tetragonal HfSmSi (I4/mmm, tetragonal), at 4 GPa by MACE-MPA-0 (machine-learned potential) => volume 22.0 Å³ per atom
orthorhombic Co2Ru2NbTa (Imm2, orthorhombic), -1.5% uniaxial strain along [010] by MACE-MPA-0 (machine-learned potential) => volume 14.1 Å³ per atom
tetragonal SnTiSr2O6 (P4/mmm, tetragonal), at 8 GPa by r2SCAN => volume 12.2 Å³ per atom
rhombohedral AgLi4Cl5 (R-3m, rhombohedral), -1% uniaxial strain along [11-20] by PET-OMAD-S (machine-learned potential) => volume 17.0 Å³ per atom
orthorhombic Al6Ni4Fe2Ho (Immm, orthorhombic) by PBE => volume 13.8 Å³ per atom
trigonal Ga4Te2SeS (P3m1, trigonal) by PET-OMat-S+D3(BJ) (machine-learned potential) => volume 26.5 Å³ per atom
monoclinic MoW2Nb2 (Cm, monoclinic) by PET-OMat-S (machine-learned potential) => volume 16.8 Å³ per atom
TiHfO4 (Cmmm) by SevenNet-0 (machine-learned potential) => volume 11.7 Å³ per atom
tetragonal In2SbBi (P4mm, tetragonal), +2.25% biaxial strain in the (001) plane by PBE+D3(BJ) => volume 28.8 Å³ per atom
monoclinic Cd3Ni4Ge3 (P2/m, monoclinic), at 10 GPa by PET-OMat-S (machine-learned potential) => volume 14.8 Å³ per atom
monoclinic NbTaO5 (Pm, monoclinic) by PET-MAD-S 1.6+D3(BJ) (machine-learned potential) => volume 13.7 Å³ per atom
trigonal Si2GeSn (P3m1, trigonal), +3% uniaxial strain along [11-20] by PET-OMat-S (machine-learned potential) => volume 25.2 Å³ per atom
Pt3CoAl4 (R3) by PET-OMat-S (machine-learned potential) => volume 14.2 Å³ per atom
orthorhombic CuO (copper monoxide) (Cmc21, orthorhombic) by PET-OMat-S (machine-learned potential) => volume 11.5 Å³ per atom; vs observed: CuO (C2/c): volume 10.13 Å³/atom (diffraction)
CdGeAs4P2 (P-6m2) by PBEsol => volume 18.7 Å³ per atom
tetragonal Al3Sn3Zr2 (P-4m2, tetragonal) by LDA => volume 19.6 Å³ per atom
Sn5SiGe6 (P3m1), -1% biaxial strain in the (11-20) plane by GFN1-xTB (tight binding) => volume 27.3 Å³ per atom
trigonal SnGeSi (P-3m1, trigonal) by PET-OMAD-S (machine-learned potential) => volume 25.3 Å³ per atom
RbK2Mn2F7 (I4/mmm), +1% biaxial strain in the (001) plane by r2SCAN (remark: not the ground state) => volume 16.1 Å³ per atom
rhombohedral Zn3CdMgO5 (R3m, rhombohedral) by PBE => volume 13.1 Å³ per atom
rhombohedral MoZrCN (R3m, rhombohedral) by LDA => volume 10.9 Å³ per atom
tetragonal BSbO4 (I41/amd, tetragonal) by r2SCAN+D3(BJ) => volume 8.9 Å³ per atom
monoclinic SnSSe (C2/m, monoclinic) by PBE+D3(BJ) => volume 24.1 Å³ per atom
trigonal AlGaP2 (P3m1, trigonal) by PET-OMAD-S (machine-learned potential) => volume 20.3 Å³ per atom